{"formula": "β-mercury(II) sulfide", "case": "[111] axis strained uniaxially by -1.2%", "xc": "r2SCAN-L", "energy relative to the unstrained structure [meV per atom]": 0.647, "σ (uniaxial, tension positive) [GPa]": -0.612}
{"formula": "rhombohedral YZn₂SbO₆", "sg": "R3, #146", "xc": "optB88-vdW", "remark": "doubtful", "direction-averaged hole mass mh (harmonic mean) [m₀]": 3.772}
{"formula": "tetragonal PdAu₆Ga", "sg": "I4/mmm, #139", "xc": "PBEsol+DMFT", "calculated electronic band gap [eV]": 0.00}
{"formula": "Nb2GeSTe", "sg": "P3m1", "xc": "PBEsol+DMFT", "largest screened d-shell local moment in the paramagnetic phase [μ_B]": 0.120, "max. instantaneous d moment [μ_B]": 1.738, "quasiparticle mass enhancement 1/Z": 1.114}
{"formula": "cubic krypton", "sg": "Im-3m, #229", "experiment": "Kr (solid, Fm-3m): band gap = 11.61 eV", "xc": "ωB97X", "calculated smallest direct gap [eV]": 12.93}
{"formula": "rhombohedral CdHg₂ZnTe₄", "sg": "R3m, #160", "xc": "r2SCAN", "remark": "doubtful: the gap is so narrow that the bands may be inverted", "direction-averaged hole mass mh (harmonic mean) [m₀]": 0.061}
{"formula": "cubic Rb₂TlRuF₆", "sg": "Fm-3m, #225", "xc": "SevenNet-l3i5 (machine-learned potential)", "formation energy per atom [eV atom⁻¹]": -2.18}
{"formula": "cubic Ir₇In", "sg": "Fm-3m, #225", "xc": "PET-MAD-S 1.6 (machine-learned potential)", "softest optical mode frequency at q = 0 (negative if unstable) [1/cm]": 79.38}
{"formula": "4H-carborundum", "case": "initial space group P63mc", "experiment": "formation enthalpy = -66.6 kJ/mol (4H)", "xc": "OFR2", "formation energy per atom [eV atom⁻¹]": -0.29}
{"formula": "orthorhombic Mn₃Co₂PtIr₂", "sg": "Fmm2, #42", "xc": "PBEsol", "remark": "not the ground state", "mean atomic volume [Å³ per atom]": 12.3}
{"formula": "monoclinic MoWCo₃", "sg": "Cc, #9", "xc": "PBEsol", "formation energy per atom [eV atom⁻¹]": 0.05}
{"formula": "KTlCdSnTe4", "sg": "I222", "xc": "r2SCAN", "mean atomic volume [Å³ per atom]": 34.4}
{"formula": "tetragonal Pt₃AuGa₄", "sg": "P4/mmm, #123", "xc": "PET-OMAD-S (machine-learned potential)", "remark": "doubtful: it relaxed to a cell whose proportions differ from the given one's by over 8%", "mean atomic volume [Å³ per atom]": 15.2}
{"formula": "orthorhombic Cu₂Co₃", "sg": "Fmmm, #69", "case": "under an applied pressure of 5 GPa", "xc": "PBEsol", "mean atomic volume [Å³ per atom]": 10.6}
{"formula": "cubic silicon(IV) bromide", "sg": "I-43m, #217", "case": "under an applied pressure of 0.5 GPa", "xc": "revM06", "calculated electronic band gap [eV]": 7.20}
{"formula": "tetragonal RbBe₄As₃", "sg": "P4/mmm, #123", "xc": "PET-OMAD-S (machine-learned potential)", "softest optical mode frequency at q = 0 (negative if unstable) [1/cm]": 69.45}
{"formula": "rhombohedral calcium fluosilicate", "sg": "R-3, #148", "case": "[0001] axis strained uniaxially by -1%", "xc": "SevenNet-l3i5+D3(BJ) (machine-learned potential)", "mean atomic volume [Å³ per atom]": 13.5}
{"formula": "monoclinic magnesium pyrovanadate", "sg": "C2/m, #12", "xc": "r2SCAN", "direction-averaged hole mass mh (harmonic mean) [m₀]": 2.089, "polycrystalline shear modulus in the Voigt-Reuss-Hill approximation [GPa]": 48.26, "Hill Young's modulus EH [GPa]": 127.7, "Poisson's ratio νH in the Hill approximation": 0.323, "vL (polycrystal) [km s⁻¹]": 7.479}
{"formula": "InGaSSe", "sg": "R3m", "case": "-1.6% biaxial strain in the (0001) plane", "xc": "LDA", "energy relative to the unstrained structure [meV per atom]": 4.397, "mean biaxial stress (tension positive) [GPa]": -1.872}
{"formula": "cubic caesium hydride", "sg": "Pm-3m, #221", "experiment": "CsH (Fm-3m): volume = 32.40 Å³/atom (diffraction)", "xc": "r2SCAN", "mean atomic volume [Å³ per atom]": 27.8}
{"formula": "AgCN", "sg": "R3m", "case": "-0.5% biaxial strain in the (11-20) plane", "xc": "GW (G₀W₀@PBEsol)", "calculated electronic band gap [eV]": 5.53}
{"formula": "hexagonal Zn₄ScGaO₇", "sg": "P6₃/mmc, #194", "xc": "r2SCAN", "direction-averaged hole mass mh (harmonic mean) [m₀]": 1.128}
{"formula": "rhombohedral magnesium titanium trioxide", "sg": "R-3, #148", "case": "R-3 ordered phase, 62% dissimilar pairs", "xc": "SCAN+rVV10", "remark": "doubtful: it includes the strain energy of another functional's geometry", "E − E(R-3 order, 25% unlike pairs) [meV per atom]": 89.26}
{"formula": "monoclinic MoAu₃Ni", "sg": "C2/c, #15", "xc": "r2SCAN", "mean atomic volume [Å³ per atom]": 15.7}
{"formula": "MoSi2-type Ti₂Pd", "sg": "I4/mmm, #139", "case": "[001] axis strained uniaxially by +1.5%", "xc": "LAK", "DOS near EF (about ±0.2 eV) [states/eV per atom]": 0.607, "average band velocity magnitude at EF [10⁵ m/s]": 4.430}
{"formula": "triclinic C₆F₈O₄", "sg": "P-1, #2", "case": "[100] axis strained uniaxially by -1.5%", "xc": "B3PW91", "calculated smallest direct gap [eV]": 4.929}
{"formula": "trigonal KMgBiI₆", "sg": "P312, #149", "xc": "HSE06", "electron effective mass m* [m₀]": 1.03}
{"formula": "tetragonal In₃Au₂P₅", "sg": "P4/mmm, #123", "xc": "MS1", "reflectivity R(λ = 589 nm) [%]": 56.41, "imaginary part of the refractive index at 589 nm": 3.292, "optical constant n at 193 nm": 1.098}
{"formula": "cubic AuSnBi", "sg": "P-43m, #215", "xc": "WC", "remark": "doubtful: it includes the strain energy of another functional's geometry", "formation energy per atom [eV atom⁻¹]": -0.09}
{"formula": "tetragonal HfNi₆As", "sg": "P4/mmm, #123", "xc": "r2SCAN-L", "remark": "doubtful: it includes the strain energy of another functional's geometry", "formation energy per atom [eV atom⁻¹]": -0.29}
{"formula": "tetragonal W₂MnPtNi₂", "sg": "P4mm, #99", "xc": "vdW-DF-cx", "remark": "not the ground state", "magnetization M [μ_B/atom]": 0.47}
{"formula": "monoclinic In₂Ti₂O₇", "sg": "C2/m, #12", "case": "under biaxial strain of -1% in the (001) plane", "xc": "mBJ", "calculated electronic band gap [eV]": 4.43}